First-principles data

As measured, Cd0.2Zn0.8Se (alloy, zincblende, F-43m) has a band gap of 2.37 eV (film, 300 K, spectroscopic ellipsometry). With WC, we obtain for CdZn4Se5 (space group R3m) (-0.5% biaxial strain in the (0001) plane) a calculated lowest direct bandgap of 0.942 eV. Calculations on KLaSn2O6 (space group P4/mmm) (-1.5% uniaxial strain along [001]) with HSE06@PBE yield a calculated lowest direct bandgap of 3.852 eV. Calculations on Pb3Ti2SnO9 (space group Pm) (+1.5% biaxial strain in the (001) plane) with r2SCAN0 yield a calculated lowest direct bandgap of 4.501 eV. Measurements on unstrained C (diamond, Fd-3m) find a smallest direct gap of 7.3 eV. Calculations on C (space group Fd-3m) (-3% uniaxial strain along [001]) with GW (G₀W₀@PBEsol) yield a calculated lowest direct bandgap of 6.762 eV. Calculations on cubic LaPbAlTiO6 (space group F-43m, no. 216) (+3% strain along [001], no Poisson relaxation) with DFT (PBE) yield a calculated lowest direct bandgap of 2.701 eV. Calculations on Th2S3-type titanium(III) oxide (biaxially strained by +3% in the (001) plane, cell otherwise fixed) with DFT (PBE) (remark: doubtful: the gap is so narrow that the bands may be crossed or inverted) yield a calculated lowest direct bandgap of 0.193 eV. Calculations on GaSc3N4 (space group P-6m2) with HSE06 hybrid DFT yield a calculated lowest direct bandgap of 2.302 eV. When unstrained Mg2Ge (antifluorite, Fm-3m) is measured, the smallest direct gap is 1.64 eV (E0 transition at k = 0, tentative assignment, electroreflectance). With r2SCAN meta-GGA, we obtain for antifluorite Mg2Ge (space group Fm-3m) (on the lattice of Mg2Si) a calculated lowest direct bandgap of 1.750 eV.